[r²SCAN shifted to the HSE06 gap] SrLaON [Pmma]: long-wavelength limit of the optical refractive index n∞ = 2.22, high-frequency relative permittivity = 4.91, refractive index n (λ = 589 nm) = 2.41, birefringence in the long-wavelength limit = 0.302, birefringence (λ = 589 nm) = 0.451, optical absorption edge at 1 μm⁻¹ (direct transitions only) = 2.44 eV
[r2SCAN] intermetallic IrPdGa2 [P4/mmm]: single-crystal elastic constant C11 = 334 GPa, single-crystal elastic constant C12 = 94.2 GPa, single-crystal elastic constant C13 = 159 GPa, single-crystal elastic constant C33 = 228 GPa, single-crystal elastic constant C44 = 43.6 GPa, single-crystal elastic constant C66 = 47.0 GPa
[r2SCAN] intermetallic Ti3Mn2Co [P4/mmm]: formation enthalpy = -0.22 eV atom⁻¹
[r²SCAN+U] thallium barium iron fluoride (Tl2BaFe3F12) [C2/m]: first-neighbor distance r(Fe–F) = 1.91 Å, first-neighbor distance r(Tl–F) = 2.52 Å, first-neighbor distance r(Ba–F) = 2.68 Å
[r2SCAN] copper manganese aluminum selenide (Cu2MnAlSe4) [I-42m]: electric field gradient Vzz at Se = 6.66 ×10²¹ V/m², asymmetry parameter η of the Se EFG tensor = 0.40
[r²SCAN+rVV10] calcium cadmium chloride (CaCd5Cl12) [C2/m]: density of states effective mass of holes = 16 m_0, effective DOS Nv (T = 300 K) = 1.7e+21 per cm³, energy separation between the two highest valence bands = 0.00 eV
[r2SCAN] Pt4Cu4Au5 [I4/m]: per-atom electron population of the occupied Pt(5d) states = 9.2, occupied Pt 5d band center relative to the Fermi level = -2.82 eV, per-atom electron population of the occupied Cu(3d) states = 9.8, occupied Cu 3d band center relative to the Fermi level = -2.22 eV, per-atom electron population of the occupied Au(5d) states = 9.7, occupied Au 5d band center relative to the Fermi level = -4.53 eV
[r2SCAN] intermetallic Fe2Pd5Zn [Pbam]: electric field gradient Vzz at Fe = 5.07 ×10²¹ V/m², asymmetry parameter η of the Fe EFG tensor = 0.46, electric field gradient Vzz at Zn = 2.39 ×10²¹ V/m², asymmetry parameter η of the Zn EFG tensor = 0.43, magnitude of CQ(Zn) = 7.05 MHz, highest NQR transition frequency for Zn = 2.05 MHz
[r2SCAN] hcp erbium: single-crystal elastic constant C11 = 90.2 GPa, single-crystal elastic constant C12 = 30.6 GPa, single-crystal elastic constant C13 = 17.4 GPa, single-crystal elastic constant C33 = 88.0 GPa, single-crystal elastic constant C44 = 31.3 GPa [experiment: C11 = 84.1 GPa (295 K, measured values compiled by Hearmon), C12 = 29.26 GPa (hcp, 300 K, adiabatic), C13 = 22.7 GPa (hcp, single crystal, 298 K), C33 = 84.45 GPa (hcp, 300 K), C44 = 27.4 GPa (single crystal)]
[r²SCAN shifted to the HSE06 gap] NaVO2F2 [P2_1]: refractive index at 589 nm in a direction 16° from the a axis = 1.65, refractive index at 589 nm at 36° to the c axis = 1.96, refractive index for 589 nm light polarised parallel to the b-axis = 2.08
[r2SCAN] intermetallic CrMn3Pt12 [P4/mmm]: average Bader volume of Cr = 9.3 Å³, average Bader volume of Mn = 9.6 Å³, average Bader volume of Pt = 16.7 Å³
[r2SCAN] intermetallic La3MgZn2 [P4/mmm]: shear modulus = 22.3 GPa, elastic modulus (E) = 56.9 GPa, Poisson's ratio (μ) = 0.28, mass density = 5.64 g cm⁻³, bulk modulus = 42.4 GPa, universal anisotropic index = 1.7
[r2SCAN] intermetallic MgPtZn3 [Cmcm]: spectral width of the indefinite-permittivity range = 0.00 eV, mean imaginary dielectric constant ε₂ due to interband transitions at wavelengths of 800 to 2500 nm = 49
[r2SCAN] intermetallic NbMoRhIr [Pmmm]: interband ε2 at 0.5 eV = 38, interband ε2 at 0.75 eV = 22, interband ε2 at 1 eV = 22, interband ε2 at 1.25 eV = 25, interband ε2 at 1.5 eV = 26, interband ε2 at 2 eV = 33
[r2SCAN] iron (Fe) [Fd-3m]: saturation magnetic polarisation Js = 2.56 T, degree of spin polarisation at the Fermi energy = 25 % [experiment: Fe (bcc, Im-3m): saturation magnetisation = 2.187 T]
[r2SCAN] Sr2InIO6 [C2/m]: average volume per atom = 14.3 Å³/atom
[r²SCAN+SOC] intermetallic Li4RaBi2 [R-3m]: valence-band spin splitting Δv = 0.00 meV, VB spin-splitting coefficient α = 0.00 eV Å, SOC-induced conduction-band spin splitting = 0.00 meV, linear spin-splitting coefficient of the conduction band = 0.00 eV Å
[r²SCAN+rVV10] RbAgCmTe3 [Cmcm]: band center ε_5f − EF of occupied Cm states = -2.95 eV, per-atom electron population of the occupied Te(5s) states = 1.8, occupied Te 5s band center relative to the Fermi level = -10.25 eV, per-atom electron population of the occupied Te(5p) states = 4.6, occupied Te 5p band center relative to the Fermi level = -1.62 eV
[r²SCAN+rVV10] C10H10O6 [P-1]: ΔE_hull = 214 meV atom⁻¹, cohesive energy Ec = 5.00 eV atom⁻¹, mass density = 1.67 g cm⁻³
[r2SCAN] lanthanum iridium indium arsenide (La2Ir4InAs3) [P-4m2]: Re εr at 633 nm wavelength = 6.4, imaginary part of the dielectric function at 633 nm = 18
[r2SCAN] yttrium germanide (YGe2) [Cm]: formation enthalpy = -0.61 eV atom⁻¹
[r2SCAN] intermetallic TaRh5 [Cmmm]: first-neighbor distance r(Ta–Rh) = 2.68 Å, minimum Rh–Rh interatomic distance = 2.69 Å
[r2SCAN] Ag3O2(CO3)2 [P21/c]: electron band mass = 5.30 m_0
[r2SCAN] vanadium carbide (V4C3) [Cmmm]: shear modulus = 168 GPa, elastic modulus (E) = 413 GPa, Poisson's ratio (μ) = 0.23, mass density = 5.77 g cm⁻³, bulk modulus = 256 GPa, universal anisotropic index = 0.18
[r2SCAN] Mg3ZnSn2 [Ibam]: unscreened Drude plasma energy = 4.35 eV, minimum unscreened plasma energy over polarizations = 3.58 eV, lowest plasmon energy = 12.70 eV, solar absorptance αs (opaque) = 41 %, T_lum (film thickness 10 nm) = 6 %, spectral width of the indefinite-permittivity range = 0.00 eV
[r2SCAN] sodium palladium uranium selenide (NaPdUSe3) [Cmcm]: computed band gap = 0.30 eV
[r2SCAN] intermetallic Ba2PtAu3Sn4 [P-4m2]: interband ε2 at 3 eV = 9.2, interband ε2 at 5 eV = 6.4
[r2SCAN] CaAg6Au6 [Immm]: interband ε2 at 0.5 eV = 79, interband ε2 at 0.75 eV = 43, interband ε2 at 1 eV = 28, interband ε2 at 1.25 eV = 20, interband ε2 at 1.5 eV = 12, interband ε2 at 2 eV = 6.0
[r²SCAN+rVV10 shifted to the HSE06 gap] RbIrHCl6 [Pm]: computed absorption onset relative to the band gap = 0.34 eV, optical absorption edge at 10 μm⁻¹ (direct transitions only) = 1.99 eV, photovoltaic efficiency limit of a 0.5 μm film from direct optical transitions = 22.1 %
[r²SCAN+U] GeVO2 [C2/m]: net magnetization = 0.00 Bohr magnetons per atom
[r2SCAN] SrAu4ZnAl2 [R-3m]: average Bader volume of Sr = 19.6 Å³, average Bader volume of Au = 27.2 Å³, average Bader volume of Zn = 10.8 Å³, average Bader volume of Al = 9.4 Å³
[r2SCAN] calcium platinum aluminum germanide (Ca3PtAl3Ge2) [P-62m]: magnitude of CQ(Al) = 7.31 MHz, highest NQR transition frequency for Al = 2.10 MHz, electric field gradient Vzz at Ge = -14.4 ×10²¹ V/m², asymmetry parameter η of the Ge EFG tensor = 0.00, magnitude of CQ(Ge) = 68.5 MHz, highest NQR transition frequency for Ge = 11.4 MHz